DFT results

Formula	Symmetry	System	Theory	Remark	Result	experiment
CdSnO2	P4mm, tetragonal	-	r²SCAN+rVV10	without LO-TO splitting	top optical phonon 503 cm-1	-
SnCSi6	P-42m, tetragonal	under biaxial strain of -0.5% in the (001) plane	GFN1-xTB (tight binding)	-	volume 19.6 Å³/atom	-
MnIn2TiO6	P-6m2, hexagonal	uniaxial strain ∥ [11-20]: -3%	DFT (LDA)	doubtful: the average over energy may be far from the value at the Fermi level itself, and can even change the other way	density of states within about 0.2 eV of the Fermi level 0.343 states/eV per atom; spin polarisation near the Fermi level -14.89 %	-
Co2Pd3Si10	I4/mmm, tetragonal	under biaxial strain of -1.6% in the (001) plane	DFT-PBEsol	-	strain normal to the (001) plane 2.467 %	-
PbCd3Se4	Cm, monoclinic	under biaxial strain of +2.4% in the (100) plane	DFT (LDA)	-	mean in-plane stress, positive in tension 1.568 GPa; hole mass (harmonic mean over directions) 0.628 m_e	-
InTaSe4	P-6m2, hexagonal	-	r²SCAN+D3(BJ)	-	density of states within about 0.2 eV of the Fermi level 0.773 states/eV per atom	-
SnWO5	Pm, monoclinic	external pressure of 16 GPa	DFT-PBE	-	longest distance from O to its first shell of neighbours 2.113 Å; change in volume -12.60 %	-
Zn2SSe	P63mc, hexagonal	-	PET-MAD-S 1.6 (machine-learned potential)	-	lowest optical phonon at the zone centre (negative if imaginary) 44.78 cm⁻¹	-
Ba3ZrTi2O9	Cmmm, orthorhombic	uniaxial strain ∥ [100]: +1.6%	DFT-PBE	-	lattice constant a 5.881 Å; lattice constant b 17.31 Å; lattice constant c 4.106 Å; density 5.903 g/cm³; mean distance to the nearest neighbour 2.181 Å; shortest distance from O to its first shell of neighbours 1.989 Å	-
AgCuS	Cmcm, orthorhombic	-	WC	-	theoretical band gap 0.19 eV	AgCuS (room-temperature orthorhombic (beta), Cmc21): band gap 0.9 eV (optical diffuse reflectance)
PbSiC2	R3m, rhombohedral	-	DFT-PBEsol	-	theoretical smallest direct gap 0.810 eV	-
Al2PAs	P3m1	+3% uniaxial strain along [0001]	r²SCAN+D3(BJ)	-	hole mass (harmonic mean over directions) 0.382 m_e	-
MnZnAl4Te8	C2, monoclinic	under biaxial strain of -1% in the (001) plane	DFT-PBEsol	-	net moment 0.36 μB/atom	-
ReTe2	P63/mmc	-	DFT (LDA)	-	volume 24.3 Å³/atom	-
Zn2Pd3	Fmmm	-	rVV10	-	density of states within about 0.4 eV of the Fermi level 0.301 states/eV per atom	-
ZrTi3O8	P2	-	DFT-r2SCAN	-	theoretical band gap 3.17 eV	-
aktashite (Cu6Hg3As4S12)	-	uniaxial strain ∥ [0001]: -2%	DFT-PBEsol	-	lattice constant a 13.71 Å; lattice constant c 9.063 Å; density 5.631 g/cm³; mean distance to the nearest neighbour 2.292 Å; shortest distance from S to its first shell of neighbours 2.234 Å; longest distance from S to its first shell of neighbours 2.568 Å	unstrained Cu6Hg3As4S12 (aktashite, R3): a = 13.73, c = 9.329 Å, density 5.5 g/cm³
ScCd2	P6/mmm, hexagonal	external pressure of 3 GPa	DFT-PBEsol	-	density of states within about 0.2 eV of the Fermi level 0.710 states/eV per atom; mean Fermi velocity 4.959 10⁵ m/s	-
WMoS4	-	2D sheet	HSEsol	-	ionization energy 6.29 eV	-
Si2CrMo2N5	R3m, rhombohedral	-	DFT-PBEsol	not the ground state	density 7.038 g/cm³; mean distance to the nearest neighbour 1.966 Å; lattice constant a 2.769 Å; lattice constant c 39.46 Å; mean distance from the Cr site to its 6 nearest neighbours 2.111 Å	-
NiAgCu2	I-4m2, tetragonal	uniaxially strained by +2.4% along [110], zero transverse strain	EAM (force field)	-	energy relative to the unstrained cell 3.525 meV/atom; uniaxial stress, positive in tension 3.435 GPa	-
Sc3AlN4	C2/m, monoclinic	+2.25% shear deformation between [100] and [010]	DFT-PBE	-	hole mass (harmonic mean over directions) 0.410 m_e; energy relative to the unstrained cell 2.137 meV/atom; shear stress 2.837 GPa	-
beta-Li3PO4	-	uniaxial strain ∥ [001]: +2.4%	DFT-PBEsol	-	theoretical band gap 5.72 eV	unstrained Li3PO4 (Pnma): optical gap 8.37 eV (single crystal, 78 K, optical absorption edge at K = 100 cm-1)
YScN2	I41/amd, tetragonal	-	DFT (LDA)	-	theoretical band gap 0.00 eV	-